First-principles data

According to SevenNet-0 (machine-learned potential), CaPtGa2 (space group Cmcm) has a cell volume per atom of 19.5 Å3/atom.
According to DFT-r2SCAN, NbNi2Al3 (space group P4/mmm) has a cell volume per atom of 13.3 Å3/atom.
According to r²SCAN+SOC, Pd1 Ta1 (space group P4/nmm, No. 129) has a cell volume per atom of 16.4 Å3/atom.
According to DFT-r2SCAN, Al2 Au3 Ga1 Ti3 Zn3 (space group P-1, No. 2) has a cell volume per atom of 15.6 Å3/atom.
According to DFT-PBEsol, Al1 Pd6 Sn2 (space group P-62m, No. 189) has a cell volume per atom of 16.0 Å3/atom.
According to PET-OMat-S (machine-learned potential), Ta3NbAu8 (space group Immm) has a cell volume per atom of 17.5 Å3/atom.
According to DFT-r2SCAN, Mg2 Zn1 Zr2 (space group I4/mmm, No. 139) has a cell volume per atom of 20.6 Å3/atom.
At the PET-OMat-S (machine-learned potential) level, Cd4 Hg6 S1 Se4 Te5 (space group Pm, No. 6) shows a cell volume per atom of 33.1 Å3/atom.
At the DFT (LDA) level, Ga4As2PBi (space group P-42m) shows a cell volume per atom of 23.8 Å3/atom.
According to DFT-r2SCAN, Ga1 Rh1 Zr1 (space group Amm2, No. 38) has a cell volume per atom of 16.8 Å3/atom.
According to AM05, Al8 Pt6 Si1 (space group R-3, No. 148) has a cell volume per atom of 15.8 Å3/atom.
At the PET-MAD-S 1.6 (machine-learned potential) level, L12 TaRh3 (space group Pm-3m, No. 221) shows a cell volume per atom of 14.5 Å3/atom. In experiments on TaRh3 (Pm-3m), the volume is 14.38 Å³/atom (diffraction).
According to MACE-MPA-0 (machine-learned potential), In5 Sc1 Ti4 (space group P4/mmm, No. 123) has a cell volume per atom of 19.7 Å3/atom.
According to MACE-MPA-0 (machine-learned potential), Cu1 Li4 (space group I4/m, No. 87) has a cell volume per atom of 16.3 Å3/atom.
At the SevenNet-l3i5 (machine-learned potential) level, Al1 Cu4 Ga3 Zn2 (space group Pmm2, No. 25) shows a cell volume per atom of 15.0 Å3/atom.
According to DFT-r2SCAN, Cd2 Mg2 S3 Te1 (space group R3m, No. 160) has a cell volume per atom of 26.5 Å3/atom.
At the r²SCAN+D3(BJ) level, Hf1 S2 Se2 Zr1 (space group C2/m, No. 12) shows a cell volume per atom of 24.1 Å3/atom.
According to DFT-r2SCAN, Mg1 O4 Si1 Zn1 (space group P2/m, No. 10) has a cell volume per atom of 9.0 Å3/atom.
According to PET-MAD-S 1.6 (machine-learned potential), Ga1 Pt4 Sc5 (space group P4/mmm, No. 123) has a cell volume per atom of 17.9 Å3/atom.
At the PET-MAD-S 1.6 (machine-learned potential) level, antiperovskite Sc3InN (space group Pm-3m, No. 221) shows a cell volume per atom of 17.7 Å3/atom. When it is measured, the volume is 17.60 Å³/atom (diffraction).
At the r²SCAN+rVV10 level, TaIr (space group I41/amd) shows a cell volume per atom of 15.8 Å3/atom. In experiments on TaIr (Pmma), the volume is 15.47 Å³/atom (diffraction).
According to DFT-HSE06, C1 Ge6 Si1 Sn4 (space group Cm, No. 8) has a cell volume per atom of 23.9 Å3/atom.
According to DFT-r2SCAN, Zr2TiRe8Al (space group P3m1) has a cell volume per atom of 16.7 Å3/atom.
According to PET-OMat-S (machine-learned potential), CoPd6Sb (space group P4/mmm) has a cell volume per atom of 15.5 Å3/atom.
According to DFT-r2SCAN, Al1 Co1 (space group P213, No. 198) has a cell volume per atom of 11.8 Å3/atom.
According to PET-OMAD-S (machine-learned potential), Al1 Ga1 In1 P3 (space group Cm, No. 8) has a cell volume per atom of 22.0 Å3/atom.
At the vdW-DF3-opt2 level, Ag3 Al2 Ga1 S6 (space group P31m, No. 157) shows a cell volume per atom of 18.5 Å3/atom.
At the DFT-HSE06 level, Cl6 Mn2 Pb1 (space group P-31m, No. 162) shows a cell volume per atom of 26.1 Å3/atom.
According to DFT-r2SCAN, Cu1 Ni1 Ta1 (space group P-6m2, No. 187) has a cell volume per atom of 13.2 Å3/atom.
At the DFT-HSE06 level, Rb6Te5Se (space group P31m) shows a cell volume per atom of 47.1 Å3/atom.
According to DFT-r2SCAN, Li1 S1 Sb1 (space group P21/m, No. 11) has a cell volume per atom of 23.5 Å3/atom.
According to SevenNet-l3i5 (machine-learned potential), Ga1 Sb1 (space group I-4m2, No. 119) has a cell volume per atom of 24.2 Å3/atom.